half-Heusler PtSbSc | DFT-PBE | lowest optical phonon frequency at Γ (imaginary shown as negative): 148.7 cm⁻¹
HfSe8Sn3 [P-4m2] | DFT-PBE (remark: doubtful: the average over energy may be far from the value at the Fermi level itself, and can even change the other way) | density of states within about 0.4 eV of the Fermi energy: 0.255 states/eV per atom
TaWAl10 [P312] | DFT-PBEsol | cell volume per atom: 15.5 Å3/atom
In2Ge2O7 [Fd-3m], +1.2% uniaxial strain along [111] | PBE+D3 | computed bandgap: 0.96 eV; vs measured: unstrained In2Ge2O7 (C2/m): band gap = 4.43 eV
La2NiIn5Ga5 [I-4m2] | DFT-r2SCAN | cell volume per atom: 23.0 Å3/atom
I2MgO6 [P21] | DFT-PBE (remark: doubtful: the k-points may have missed a band edge, or a crossing of bands) | effective mass of electrons: 2.57 m_0
Ni4GeSi3 [R3] | DFT-PBEsol | D_calc: 7.018 g/cc | mean nearest-neighbour (NN) spacing: 2.365 angstrom | lattice parameter along the a axis: 6.371 angstrom | c-axis length: 7.910 angstrom | mean Ni-site bond distance (CN = 13): 2.592 angstrom
GeSi3 [Cmcm], +3% uniaxial strain along [001] | DFT-PBEsol | computed bandgap: 0.16 eV
Zn2NCl [R3m], +2% biaxial strain in the (0001) plane, other dimensions held | PBE+D3 | strain energy: 7.905 meV atom⁻¹ | mean in-plane stress σ_∥ (positive = tensile): 3.708 GPa
wurtzite InSb, under biaxial strain of +0.5% in the (11-20) plane | MACE-MPA-0 (machine-learned potential) | lowest optical phonon frequency at Γ (imaginary shown as negative): 35.49 cm⁻¹
AlCdInO4 [R3m] | DFT-PBE | cell volume per atom: 12.7 Å3/atom
WMoTe4, sheet, +2% biaxial strain in its plane | RPBE | IP: 4.76 eV
CoMo3 [Immm] | SevenNet-l3i5 (machine-learned potential) (remark: not the ground state) | lowest optical phonon frequency at Γ (imaginary shown as negative): 70.41 cm⁻¹
rock salt CrN | DFT (LDA) (remark: not the ground state) | density of states within about 0.2 eV of the Fermi energy: 0.871 states/eV per atom | mean magnitude of the group velocity on the Fermi surface: 3.370 10⁵ m/s | maximum local spin moment: 1.243 μ_B; vs measured: ordered moment = 2.4 μB (for Cr, in the orthorhombic phase below the Néel point, by neutron diffraction)
SnGeSi2O8 [Pmmm] | DFT-PBEsol | lattice parameter along the a axis: 2.868 angstrom | length of lattice vector b: 6.192 angstrom | c-axis length: 6.298 angstrom | D_calc: 5.576 g/cc | mean nearest-neighbour (NN) spacing: 1.826 angstrom
YAgO2 [P63/mmc] | DFT-PBE | computed smallest valence-to-conduction band gap at the same k-point: 2.722 eV
rock salt BrK [Fm-3m], under 2 GPa pressure | DFT-r2SCAN | hole conductivity effective mass (directional harmonic mean): 1.227 m_0 | melting point: 1198 K; vs measured: BrK (cubic, Fm-3m) at ambient pressure: melting point = 730 °C (single crystal)
AlGaP2 [P3m1], uniaxial strain ε = -3% along [11-20] | DFT-PBEsol | mean lateral strain ε_lat: 0.705 %
PtSeTe [P3m1] | DFT (LDA) | cell volume per atom: 21.4 Å3/atom
O6Pb2SnTi [P4mm], under biaxial strain of +2% in the (001) plane | MACE-MPA-0 (machine-learned potential) | cell volume per atom: 13.7 Å3/atom
Hg3Te4Zn [P-4m2] | DFT (LDA) (remark: without LO-TO splitting) | highest optical phonon frequency at Γ: 177 cm⁻¹
alpha-P2Zn3 [P42/nmc], under biaxial strain of +2% in the (001) plane | DFT-PBEsol | ε_zz (z normal to the (001) plane): -2.153 %
CuS4ScZn2 [I-42m] | PET-MAD-S 1.6 (machine-learned potential) | E_f: -1.18 eV per atom
Al2MgO4 [R3m] | DFT-PBEsol | computed bandgap: 4.50 eV
Ba2TiMnO6 [Fm-3m] | SevenNet-l3i5 (machine-learned potential) (remark: not the ground state) | lowest optical phonon frequency at Γ (imaginary shown as negative): -123.1 cm⁻¹
Bh CoPt | SevenNet-l3i5 (machine-learned potential) | bulk modulus B: 230 GPa
Hf3S4Se2, free-standing 2D crystal, in-plane uniaxial ε = -0.5%, ⊥ shortest lattice translation | DFT-PBE (remark: doubtful) | effective mass of electrons: 0.40 m_0
cubic BaO3Ti, uniaxial strain ε = +1% along [001] | DFT-PBE | strain energy: 0.844 meV atom⁻¹ | longitudinal stress in uniaxial tension (+) or compression (−): 2.116 GPa
AgNO3 [R3m] | PET-MAD-S 1.6+D3(BJ) (machine-learned potential) | cell volume per atom: 11.9 Å3/atom; vs measured: AgNO3 (Pbca): volume = 12.97 Å³/atom (diffraction)
GdH3O3 [P63/m], +0.5% biaxial strain in the (0001) plane | DFT-PBE | lattice parameter along the a axis: 6.447 angstrom | c-axis length: 3.609 angstrom | D_calc: 5.324 g/cc | mean nearest-neighbour (NN) spacing: 1.187 angstrom | shortest Gd–neighbor distance in the first coordination shell: 2.463 angstrom | first-shell Gd bond distance (max.): 2.814 angstrom; vs measured: unstrained GdH3O3 (P63/m): a = 6.345, c = 3.63 Å, density = 5.56 g/cm³
CdLi2S4Si [I-4], uniaxial strain ε = -2% along [001] | PBE+D3(BJ) | computed bandgap: 3.34 eV; vs measured: unstrained CdLi2S4Si (orthorhombic, Pmn21): band gap = 3.76 eV
RuV3O6 [R3m] | DFT-PBE | cell volume per atom: 20.5 Å3/atom